Computed values

Ba2Ni5Ge4 (C2/m) ((010) biaxial strain, ε = -1.6%) was studied in r2SCAN meta-GGA, where its maximum distance from Ba to its first-shell neighbors equals 4.064 Å and its out-of-plane strain ε_⊥ for the (010) orientation equals 0.842 %. manganese aluminate spinel was studied in DFT (PBEsol), where its volume per atom equals 9.8 Å^3/atom. SrPtAs (P63/mmc) (-3.6% uniaxial deformation along [1-100], cell otherwise fixed) was studied in DFT (PBE), where its mean nearest-neighbour (NN) spacing equals 2.712 Å, its shortest As–X distance (X in the first shell) equals 2.426 Å and its maximum distance from As to its first-shell neighbors equals 2.441 Å. Within HSE06@PBE, YLuSi2O7 (C2) (uniaxial strain ∥ [010]: +0.75%) is found to have a calculated minimum direct band gap of 6.762 eV. Within MACE-MPA-0 (machine-learned potential), Pb2SnHfO6 (P4/mmm) is found to have a lowest zone-centre optic mode frequency (negative when imaginary) of -139.5 cm⁻¹. Ga2AlN3 (Cm) ((001) biaxial strain, ε = -0.75%) was studied in PBE0@PBE, where its calculated minimum direct band gap equals 4.397 eV. In the lab, Ga2AlN3 (alloy, P63mc) shows a band gap of 4.09 eV (film, photoluminescence peak). MgZn3O4 (P3m1) (-1% uniaxial strain along [0001]) was studied in DFT (PBE) (remark: doubtful), where its mean electronic dielectric constant ε_∞ equals 4.415. TaSn2S4Se2 (P-3m1) was studied in SCAN, where its mean density of states in a window of roughly ±0.2 eV centred on E_F equals 0.239 states/eV per atom.